Simulation summary

According to DFT (PBEsol), orthorhombic NbRu (Cmmm, no. 65) has a density of 10.45 g/cm³, a mean distance to the nearest neighbour of 2.639 Å, a lattice constant a of 3.275 Å, a lattice constant b of 4.545 Å, a lattice constant c of 4.140 Å and a shortest distance from Ru to another atom of 2.639 Å. At the DFT (PBEsol) level, tetragonal Sc₆AlB₂Sb (P4/mmm, no. 123) shows a density of 3.781 g/cm³, a mean distance to the nearest neighbour of 2.476 Å, a lattice constant a of 4.589 Å, a lattice constant c of 9.175 Å and a mean distance from the Al site to its 12 nearest neighbours of 3.213 Å. At the DFT (PBEsol) level, orthorhombic HfVNb₂Si₈ (Imm2, no. 44) shows a density of 6.050 g/cm³, a mean distance to the nearest neighbour of 2.502 Å, a lattice constant a of 3.540 Å, a lattice constant b of 7.140 Å, a lattice constant c of 13.89 Å and a mean distance from the V site to its 10 nearest neighbours of 2.639 Å. According to DFT (PBEsol), cubic Al₃Pt (Pm-3m, no. 221) has a density of 7.720 g/cm³, a mean distance to the nearest neighbour of 2.759 Å, a lattice constant a of 3.901 Å and a mean distance from the Al site to its 12 nearest neighbours of 2.759 Å. According to DFT (PBEsol), AuGaTe2 (I4/mcm) has a density of 8.597 g/cm³, a mean distance to the nearest neighbour of 2.807 Å, a lattice constant a of 8.497 Å, a lattice constant c of 5.584 Å and a mean distance from the Au site to its 4 nearest neighbours of 2.807 Å. At the DFT (PBE) level, orthorhombic zinc tin nitride (Pna2₁, no. 33) shows a density of 6.360 g/cm³, a mean distance to the nearest neighbour of 2.069 Å, a lattice constant a of 5.897 Å, a lattice constant b of 6.796 Å, a lattice constant c of 5.528 Å and a mean distance from the Sn site to its 4 nearest neighbours of 2.086 Å. Measurements on ZnSnN2 (Pna21) find a = 5.954 Å (film, synchrotron XRD, on the paper's own axes). At the DFT (PBEsol) level, rhombohedral Cu₂ZrSiO₆ (R3, no. 146) shows a density of 5.729 g/cm³, a mean distance to the nearest neighbour of 1.872 Å, a lattice constant a of 5.093 Å, a lattice constant c of 13.26 Å and a mean distance from the Zr site to its 6 nearest neighbours of 2.112 Å. At the r2SCAN meta-GGA level, orthorhombic TiVGe₂Si₂ (F222, no. 22) shows a density of 5.867 g/cm³, a mean distance to the nearest neighbour of 2.537 Å, a lattice constant a of 4.787 Å, a lattice constant b of 8.308 Å, a lattice constant c of 8.546 Å and a mean distance from the V site to its 10 nearest neighbours of 2.682 Å. According to r2SCAN meta-GGA, orthorhombic Ca₄Bi₂PN (Amm2, no. 38) has a density of 4.878 g/cm³, a mean distance to the nearest neighbour of 2.730 Å, a lattice constant a of 5.454 Å, a lattice constant b of 3.834 Å, a lattice constant c of 20.29 Å and a mean distance from the Ca site to its first shell of neighbours of 2.671 Å. At the DFT (PBEsol) level, orthorhombic ordered NiGe₀.₅Si₀.₅ (Pmc2₁, no. 26) shows a density of 7.259 g/cm³, a mean distance to the nearest neighbour of 2.292 Å, a lattice constant a of 3.378 Å, a lattice constant b of 5.648 Å, a lattice constant c of 5.230 Å and a mean distance from the Ni site to its 10 nearest neighbours of 2.506 Å. According to DFT (PBEsol), BaCdSn2 (Amm2) has a density of 6.112 g/cm³, a mean distance to the nearest neighbour of 3.097 Å, a lattice constant a of 4.418 Å, a lattice constant b of 4.496 Å, a lattice constant c of 13.33 Å and a mean distance from the Ba site to its 9 nearest neighbours of 3.700 Å. At the r2SCAN meta-GGA level, orthorhombic ordered In₀.₇₅Al₀.₂₅P₀.₅As₀.₅ (Fmm2, no. 42) (Amm2 configuration, 50% heteroatomic pairs) shows a density of 4.739 g/cm³, a mean distance to the nearest neighbour of 2.473 Å, a lattice constant a of 8.318 Å, a lattice constant b of 8.351 Å and a lattice constant c of 11.77 Å. According to DFT (PBE), trigonal magnesium tin nitride (P3m1, no. 156) has a density of 4.916 g/cm³, a mean distance to the nearest neighbour of 2.065 Å, a lattice constant a of 3.453 Å, a lattice constant c of 5.596 Å and a mean distance from the Sn site to its first shell of neighbours of 2.011 Å. According to DFT (PBEsol), LaAl3C3 (P63/mmc) has a density of 4.563 g/cm³, a mean distance to the nearest neighbour of 2.132 Å, a lattice constant a of 3.473 Å, a lattice constant c of 17.83 Å and a mean distance from the La site to its 6 nearest neighbours of 2.683 Å. At the DFT-LDA level, GeSn5N8 (I-4) shows a density of 6.717 g/cm³, a mean distance to the nearest neighbour of 1.962 Å, a lattice constant a of 7.327 Å, a lattice constant c of 7.167 Å and a mean distance from the Sn site to its 4 nearest neighbours of 2.036 Å. According to r2SCAN meta-GGA, trigonal ordered PbZnS₁.₅Se₀.₅ (P3m1, no. 156) has a density of 5.538 g/cm³, a mean distance to the nearest neighbour of 2.524 Å, a lattice constant a of 3.979 Å, a lattice constant c of 15.75 Å and a mean distance from the Pb site to its 4 nearest neighbours of 2.858 Å. According to r2SCAN meta-GGA, trigonal SrCu₂As₂ (P-3m1, no. 164) has a density of 5.870 g/cm³, a mean distance to the nearest neighbour of 2.535 Å, a lattice constant a of 4.052 Å, a lattice constant c of 7.251 Å and a mean distance from the Cu site to its 4 nearest neighbours of 2.436 Å. According to DFT (PBEsol), RuIrPtNi (Pmmm) has a density of 17.08 g/cm³, a mean distance to the nearest neighbour of 2.652 Å, a lattice constant a of 3.741 Å, a lattice constant b of 3.759 Å, a lattice constant c of 3.782 Å and a mean distance from the Ir site to its 12 nearest neighbours of 2.659 Å. At the r2SCAN meta-GGA level, tetragonal calcium fluoride (P4/mmm, no. 123) shows a density of 3.162 g/cm³, a mean distance to the nearest neighbour of 2.380 Å, a lattice constant a of 3.704 Å, a lattice constant c of 2.988 Å and a shortest distance from Ca to another atom of 2.380 Å. Measurements on CaF2 (fluorite, Fm-3m) find a density of 3190 kg/m³ (298 K). At the DFT (PBEsol) level, rhombohedral ordered Cd₀.₅Zn₀.₅Se (R-3m, no. 166) shows a density of 6.885 g/cm³, a mean distance to the nearest neighbour of 2.690 Å, a lattice constant a of 3.842 Å, a lattice constant c of 19.00 Å and a mean distance from the Cd site to its 6 nearest neighbours of 2.802 Å. At the DFT (PBE) level, chlorargyrite (silver chloride) shows a density of 5.387 g/cm³, a mean distance to the nearest neighbour of 2.806 Å, a lattice constant a of 5.612 Å and a mean distance from the Ag site to its 6 nearest neighbours of 2.806 Å. Measurements on it find a density of 5.6 g/cm³ (cerargyrite) and a = 5.55 Å. At the DFT (PBEsol) level, Sr2TiSnO6 (Fm-3m) (+1% biaxial strain in the (001) plane) shows a density of 5.695 g/cm³, a mean distance to the nearest neighbour of 2.131 Å, a shortest distance from Sn to its first shell of neighbours of 2.024 Å, a longest distance from Sn to its first shell of neighbours of 2.053 Å and a strain normal to the (001) plane of -0.578 %. At the DFT (PBE) level, cubic Ru₂AsSi (Fm-3m, no. 225) shows a density of 9.266 g/cm³, a mean distance to the nearest neighbour of 2.609 Å, a lattice constant a of 6.025 Å and a mean distance from the As site to its 8 nearest neighbours of 2.609 Å. At the DFT (PBEsol) level, monoclinic Y₄N₃F₃ (C2, no. 5) shows a density of 4.901 g/cm³, a mean distance to the nearest neighbour of 2.240 Å, a lattice constant a of 11.21 Å, a lattice constant b of 5.338 Å, a lattice constant c of 5.902 Å and a β of the conventional cell of 119.3 °. At the DFT (PBE) level, orthorhombic ordered Cd₀.₅Zn₀.₅H₂ (Cmmm, no. 65) shows a density of 4.864 g/cm³, a mean distance to the nearest neighbour of 1.870 Å, a lattice constant a of 6.473 Å, a lattice constant b of 6.489 Å, a lattice constant c of 2.955 Å and a mean distance from the Cd site to its 6 nearest neighbours of 2.056 Å. According to PBE+D3(BJ), TlGaSeTe (P-6m2) has a density of 6.694 g/cm³, a mean distance to the nearest neighbour of 2.689 Å, a lattice constant a of 4.089 Å, a lattice constant c of 16.47 Å and a mean distance from the Tl site to its 4 nearest neighbours of 2.864 Å. According to r2SCAN meta-GGA, cubic BiPd (Pm-3m, no. 221) has a density of 12.34 g/cm³, a mean distance to the nearest neighbour of 3.021 Å, a lattice constant a of 3.489 Å and a shortest distance from Pd to another atom of 3.021 Å. As measured, BiPd (sobolevskite, P63/mmc) has a density of 11.88 g/cm³ (X-ray density). At the DFT (PBEsol) level, tetragonal TaNb₂C₃ (I4/mmm, no. 139) shows a density of 10.14 g/cm³, a mean distance to the nearest neighbour of 2.211 Å, a lattice constant a of 3.143 Å, a lattice constant c of 13.35 Å and a mean distance from the C site to its 6 nearest neighbours of 2.224 Å. According to DFT (PBE), trigonal Fe₂MnNi (P3m1, no. 156) has a density of 8.720 g/cm³, a mean distance to the nearest neighbour of 2.428 Å, a lattice constant a of 2.483 Å, a lattice constant c of 8.038 Å and a mean distance from the Mn site to its 12 nearest neighbours of 2.457 Å. At the DFT (PBE) level, trigonal Cd₂MgS₂Se (P3m1, no. 156) shows a density of 4.132 g/cm³, a mean distance to the nearest neighbour of 2.556 Å, a lattice constant a of 4.200 Å, a lattice constant c of 10.32 Å and a mean distance from the Mg site to its 4 nearest neighbours of 2.539 Å. At the r2SCAN meta-GGA level, triclinic ordered CdSn₀.₅Ge₀.₅As₂ (P1, no. 1) shows a density of 5.473 g/cm³, a mean distance to the nearest neighbour of 2.513 Å, a lattice constant a of 7.344 Å, a lattice constant b of 7.353 Å and a lattice constant c of 8.536 Å. According to DFT (PBEsol), orthorhombic ordered FeSe₀.₅Te₀.₅ (C222, no. 21) has a density of 6.092 g/cm³, a mean distance to the nearest neighbour of 2.372 Å, a lattice constant a of 5.619 Å, a lattice constant b of 5.773 Å, a lattice constant c of 5.348 Å and a mean distance from the Fe site to its 4 nearest neighbours of 2.422 Å.